First-principles data

| formula | space group | case | functional | remark | result |
|---|---|---|---|---|---|
| Fe2In2S5 | P2/c | - | r2SCAN+rVV10 | - | mass density 4.37 g/cm^3; ΔE vs. competing phases 100 meV/atom; cohesive energy of the solid 3.96 eV atom⁻¹ |
| orthorhombic thallium nickel sulfide Tl2Ni3S4 | Fmmm, orthorhombic | - | r2SCAN+rVV10 | - | mass density 6.62 g/cm^3; ΔE vs. competing phases -1 meV/atom; cohesive energy of the solid 4.00 eV atom⁻¹ |
| orthorhombic Ba4O3H2 | Cmce, orthorhombic | - | r2SCAN | - | mass density 5.25 g/cm^3; ΔE vs. competing phases 32 meV/atom; cohesive energy of the solid 4.39 eV atom⁻¹ |
| tetragonal CuGa3As2Te2 | P-4m2, tetragonal | - | r2SCAN | - | ΔEf -0.38 eV atom⁻¹ |
| monoclinic lutetium manganese tantalum oxide Lu12MnTa3O28 | C2, monoclinic | - | HSE06 | - | calculated electronic band gap 0.83 eV |
| monoclinic Cu9Au5 intermetallic | C2/m, monoclinic | (010) surface plane | r2SCAN | - | vacuum work function 4.73 eV |
| tetragonal CdZnSi2P4 | I-4, tetragonal | interstitial Br atom (Br_i) | the study of a defect (r2SCAN, against HSE06's band edges) | - | formation energy of the defect with the Fermi level at mid-gap, under growth conditions that favour it 4.04 eV; energy to form the interstitial from its elemental reservoir at a mid-gap Fermi level 2.78 eV |
| tetragonal Bi3O2S3 | I4/mmm, tetragonal | interstitial Mg atom (Mg_i) | the study of a defect (r2SCAN+rVV10, against HSE06's band edges) | - | formation energy of the defect with the Fermi level at mid-gap, under growth conditions that favour it 2.46 eV; energy to form the interstitial from its elemental reservoir at a mid-gap Fermi level -1.84 eV |
| pyrochlore Sm2Sn2O7 | - | neutral vacant O site (VO) | HSE06 | 4f moments left out | ΔM_tot per vacancy 0.00 μB |
| Ge4TeSe3 | R3m | - | r2SCAN+rVV10 | - | G-modulus 23 GPa; modulus of elasticity in tension 58 GPa |
| rhombohedral Bi6O8S | R-3, rhombohedral | - | HSE06 | with spin-orbit coupling | ΔE vs. competing phases 105 meV/atom |
| Ti6O2N | P-31m | (0001) surface | r2SCAN | - | vacuum work function 4.14 eV |
| Ti2SiC | P63/mmc | (10-11) surface | r2SCAN | - | specific surface energy 2.26 J m-2 |
| triclinic SrSnGeO5 | P-1, triclinic | - | HSE06 | - | calculated smallest direct band-gap energy Eg,dir 4.52 eV; bandgap calculated with spin–orbit coupling (SOC) 4.42 eV |
| Cu2MgSiSe4 | Pmn21 | (120) surface | r2SCAN+rVV10 | - | specific surface energy 0.40 J m-2 |
| monoclinic Y3PdSn3 intermetallic | C2/m, monoclinic | (20-1) surface plane | RPBE | - | RPBE-calculated hydrogen adsorption energy ΔE_H* -0.08 eV; RPBE-calculated sulfur adsorption energy ΔE_S* -1.935 eV; RPBE adsorption energy difference E_ads(H) − E_ads(S) 1.85 eV |
| rhombohedral Y2Cu7 intermetallic | R-3m, rhombohedral | - | r2SCAN | - | volume per atom 15.2 Å³ per atom |
| NbTe3 | P21/m | - | rev-vdW-DF2 | - | net magnetization 0.00 μ_B/atom |
| rhombohedral Hf2Rh3In2 intermetallic | R3m, rhombohedral | - | r2SCAN | - | volume per atom 18.4 Å³ per atom |
| tetragonal Mg8Sn7CAs16 | I-4, tetragonal | - | HSEsol | - | ΔEf -0.26 eV atom⁻¹ |
| tetragonal Cd5OS4 | I-4, tetragonal | - | HSE06+D3 | - | volume per atom 22.4 Å³ per atom |
| LaCu7O12 | Im-3 | - | r2SCAN+U | - | mass density 6.62 g/cm^3; ΔE vs. competing phases 83 meV/atom |
| monoclinic hafnium zirconium oxide HfZr2O | C2/c, monoclinic | pH: 7 | a Pourbaix diagram (r2SCAN, with tabulated energies of ions and oxides) | - | Gibbs free energy relative to the stable Pourbaix phases at 1.23 V and pH 7 6.75 eV atom⁻¹; fraction of non-O, non-H atoms dissolved or released as gas at pH 7 and 1.23 V 0.00 %; V(O-containing solid products)/V(parent) at pH 7, E = 1.23 V 1.5 |
| β-Zr2N2S | - | - | G0W0 with the Wannier-Mott model (from r2SCAN) | with the binding by the Wannier-Mott model | lowest zero-momentum exciton energy EX (G0W0/BSE) 2.55 eV |